DFT results

M'-YTaO4 in P2/c, neutral H interstitial, 24-atom cell | r²SCAN | calculated maximum gap around the Fermi energy 3.756 eV | calculated HOMO-LUMO gap 0.624 eV [experiment: undoped YTaO4 (P2/c): band gap 5.1 eV (powder, absorption edge and luminescence excitation)]
TiTaNbC3 in Imm2, (010) surface, 6.7 Å film | PBE | mean nearest-neighbour (NN) spacing 2.148 angstrom | film thickness measured between the outermost atomic centers 4.530 angstrom | separation of the closest pair of atoms 2.076 angstrom
α-PbO2-type zinc(II) fluoride | r²SCAN | cell length a 4.673 angstrom | b 5.660 angstrom | c-axis lattice parameter 5.139 angstrom
TiSnSe4 in #164, V_{Ti}^{0} defect, calculated in a cell of 24 atoms | PBE+D3(BJ) | density of electronic states g(E) within roughly 0.4 eV on either side of the Fermi level 0.316 states/eV per atom
Ta2Nb2SiN2 in #22 | PBEsol | V/N 14 Å3/atom
ordered Ge0.125Si0.875 in #215, V_{Si}^{0} defect (next to 4 Si), calculated in a cell of 32 atoms | PBE | average outward displacement of the defect's nearest neighbors -0.291 angstrom | maximum host-atom displacement 0.448 angstrom
ordered W0.5Mo0.5Se1.5Te0.5 in #156, Nb_{W} defect, 1/4 substitution | PBE (remark: doubtful: the moment doesn't fit the electron count, so bands are partly filled on this k-mesh) | calculated maximum gap around the Fermi energy 0.290 eV | calculated HOMO-LUMO gap 0.000 eV
NbVO5 in Cc, N substituting for O (site 5 of 5), 1 in 20 | PBEsol | substitution energy E_sub 4.9 eV
aluminum orthophosphate in #4 | MACE-MPA-0 (machine-learned potential) | V/N 16 Å3/atom [experiment: AlPO4 (P3221): volume 12.88 Å³/atom (298 K, diffraction)]
ordered AlAs0.4P0.2Sb0.4 in #5 | WC (remark: doubtful: it includes the strain energy of another functional's geometry) | formation energy per atom -0.3 eV/atom
BiAsSb2S2Te4 in #8 | PBE+D3(BJ) | V/N 29 Å3/atom
rock-salt PbTe in Fm-3m, (110) surface, 7.0 Å film | PBE | calculated band gap 0.0 eV [experiment: bulk PbTe (rock salt, Fm-3m): band gap 0.19 eV (4 K, earlier experiment)]
MnP-type PdSi in Pnma, (010) surface, 5.2 Å film | r²SCAN (remark: doubtful: it includes the strain energy of another functional's geometry) | E_surf 1.4 J/m2
(10-11)-oriented CaCd2Sb2 surface in #164, 7.1 Å slab | PBEsol | E_surf 0.6 J/m2
WVS4 in #187, Va_{S}^{0} defect (next to 3 W), calculated in a cell of 24 atoms | PBE+D3(BJ) | density of electronic states g(E) within roughly 0.4 eV on either side of the Fermi level 0.332 states/eV per atom | spin polarization near the Fermi level -22.95 % | total spin magnetic moment of the cell 3.226 Bohr magnetons | largest local spin magnetic moment μ_spin 0.722 Bohr magnetons
PdAu in P4/nmm | PBE (remark: doubtful) | density of electronic states g(E) within roughly 0.2 eV on either side of the Fermi level 0.828 states/eV per atom